First-principles data

According to RPBE, PbHgNa2Li4 [#123] has a DOS near EF (about ±0.4 eV) of 0.385 states/eV per atom.
According to r2SCAN meta-GGA, Sn2SeTe [#166] (remark: doubtful: it includes the strain energy of another functional's geometry) has a heat of formation of -0.3 eV atom⁻¹.
As measured, ZnO (P63mc) has an ionisation energy of 7.3 eV (n-type, depends on adsorbed gases). According to GGA-PBEsol, a (100)-oriented BCT-ZnO surface (8.3 Å film) has a valence band maximum below the vacuum level of 5.7 eV.
According to GGA-PBEsol, a 2D form of SnTiZr2S8 has a conduction band minimum below the vacuum level of 5.7 eV.
At the LAK level, a (11-20)-oriented Mg3P2 surface [#164] (6.2 Å film) (remark: doubtful: it includes the strain energy of another functional's geometry) shows a surface energy per unit area of 1.0 J/m^2.
According to GGA-PBE, PtCdSb3 [I4mm] has a DOS near EF (about ±0.2 eV) of 0.501 states/eV per atom.
At the GGA-PBE level, Al3Ga3N4As2 [#1] shows a unit cell dimension a of 3.438 Å, a lattice parameter b of 5.680 Å and a c of 9.123 Å.
According to GGA-PBEsol, the (001) surface of SiS2 [Pa-3] (11.4 Å film) (remark: doubtful: the cells may differ in a second way, such as a distortion that only some of them made, so their differences needn't come from the stated change) has an average distance from each atom to its closest neighbor of 2.118 Å, a film thickness measured between the outermost atomic centers of 13.03 Å and a smallest interatomic separation of 2.100 Å.
According to GGA-PBEsol, a (100)-oriented D022-ordered Ni3Cr surface (5.2 Å film) (remark: not the ground state) has a net magnetic moment μ of 0.5 μB/atom.
According to GGA-PBE, Al7Ni6Ru [#123] has a unit cell dimension a of 2.950 Å and a c of 19.88 Å.
At the r²SCAN+D3(BJ) level, a 2D form of O1-CoO2 [#164] (4 layers) shows a net magnetic moment μ of 0.3 μB/atom.
According to DFT-LDA, a 2D form of Bi2Sb2SeSTe4 (remark: doubtful: it includes the strain energy of another functional's geometry) has a heat of formation of -0.2 eV atom⁻¹.
According to HSE06@PBE, a (11-20)-oriented Al2GaPAs2 surface [#156] (5.9 Å film) has a conduction band minimum below the vacuum level of 4.8 eV.
At the GGA-PBEsol level, a (11-20)-oriented Al2CS surface [#160] (6.9 Å film) shows a conduction band minimum below the vacuum level of 3.8 eV.
According to PET-MAD-S 1.6 (machine-learned potential), a (11-20)-oriented B2NP surface [#160] (8.7 Å film) has a surface energy per unit area of 0.5 J/m^2.
According to GGA-PBE, a (100)-oriented TiHfO4 surface [#31] (5.8 Å film) has a surface energy per unit area of 0.3 J/m^2.
Experiment gives CaF2 (Fm-3m) a volume of 13.50 Å³/atom (100 K, diffraction). At the SevenNet-l3i5 (machine-learned potential) level, cotunnite-type CaF2 shows a cell volume per atom of 13 Å^3/atom.
According to PET-MAD-S 1.6 (machine-learned potential), InSc2N3 [Immm] has a cell volume per atom of 12 Å^3/atom.
At the PET-OMat-S (machine-learned potential) level, a 2D form of Ni3CdO4 (remark: doubtful: the cell and its end members may not have kept one structure) shows a ΔE_mix vs. isostructural 2D NiO and 2D CdO of 47.21 meV per atom.
In the lab, WSi2 (I4/mmm) shows a volume of 13.48 Å³/atom (diffraction). According to GGA-PBE, hexagonal WSi2 has a cell volume per atom of 14 Å^3/atom.
According to GGA-PBEsol, the (110) surface of NiRhCuAl [Pmm2] (8.6 Å film) has a surface energy per unit area of 1.6 J/m^2.
At the GGA-PBEsol level, a neutral cadmium vacancy (next to 4 S) in Cd3HgS3Se [#156] (32-atom cell, from the pure elements) (remark: doubtful) shows a ΔEf of 3.7 eV.
According to GGA-PBEsol, a (010)-oriented PtTiSi2 surface [#11] (5.6 Å film) has a workfunction of 4.3 eV.
Experiment gives the (110) surface of AlSb (F-43m) an electron affinity of 3.65 eV (single crystal, (110) face, photoelectric threshold minus gap). According to r2SCAN meta-GGA, a (110)-oriented AlSb surface (10.9 Å film) has a conduction band minimum below the vacuum level of 4.3 eV.